Simulation summary

Experimentally, SrMg2N2 (P-3m1) has a = 3.622, c = 6.359 Å. With PBE, we obtain for SrMg2N2 in P-3m1 a lattice constant a of 3.639 Å, a lattice constant c of 6.392 Å, a density of 3.720 g/cm³, a mean distance to the nearest neighbour of 2.293 Å and a mean distance from Mg to its 4 nearest neighbours of 2.196 Å.

With PBEsol, we obtain for orthorhombic In6PNAs4 in #25 (2/2 superlattice) a mean distance from P to its 4 nearest neighbours of 2.522 Å.

With LDA, we obtain for hexagonal MoCrAlC in #186 a calculated band gap of 0.00 eV.

With r2SCAN, we obtain for hexagonal TiMoSe4 in #187 (remark: doubtful: it includes the strain energy of another functional's geometry) a formation energy of -0.94 eV/atom.

With rSCAN, we obtain for Mg2Co2N in P4/mmm (remark: not the ground state) a net magnetic moment of 0.57 μB/atom.

With PBE+D3(BJ), we obtain for a 2D slab of LaLuGeI2 (2L, θ = 180°, I atop Lu) (remark: doubtful) an electron affinity of 4.27 eV.

Calculations on tetragonal ordered Sn0.5Ge0.5O2 in #113 with BLYP+D3(BJ) (remark: doubtful: it includes the strain energy of another functional's geometry) yield a formation energy of -1.64 eV/atom.

With PBE, we obtain for rhombohedral In2AlGaPAs3 in #160 (2/2 superlattice) a calculated band gap of 0.00 eV.

As measured, HfS2 (P-3m1) has a bulk modulus of 31.9 GPa. Calculations on CdI2-type hafnium disulfide with PET-OMAD-S+D3(BJ) (machine-learned potential) yield a bulk modulus of 49 GPa.

Experiment gives AgGa0.5In0.5Se2 (alloy, I-42d) a band gap of 1.4 eV (optical transmission edge). Calculations on Ag2InGaSe4 in I-4 (1 + 1 superlattice) with r2SCAN+D3(BJ) yield a calculated band gap of 0.65 eV.

Experiment gives Mn3Sn (P63/mmc) a volume of 15.77 Å³/atom (diffraction). With MACE-MPA-0 (machine-learned potential), we obtain for hexagonal Mn3Sn in #194 a volume of 13.9 Å³/atom.

With r2SCAN+rVV10, we obtain for a sheet of Ge2Sb2S5 (two layers, turned 180°, S over a deeper S) an ionization energy of 5.42 eV.

Calculations on trigonal BaSrPt2AsP in #156 (1/1 superlattice) with PBEsol yield a formation energy of -1.01 eV/atom.

With rev-vdW-DF2, we obtain for trigonal HfSnS2Se2 in #156 a lattice constant a of 3.731 Å, a lattice constant c of 12.16 Å, a density of 5.882 g/cm³, a mean distance to the nearest neighbour of 2.637 Å and a mean distance from Hf to its 6 nearest neighbours of 2.568 Å.

With r2SCAN+rVV10, we obtain for hexagonal ordered W0.5Mo0.5S2 in #187 a formation energy of -1.03 eV/atom.

Experiment gives Fe (Im-3m) a volume of 11.77 Å³/atom (300 K, diffraction). With WC, we obtain for bcc iron in #229 a volume of 10.9 Å³/atom.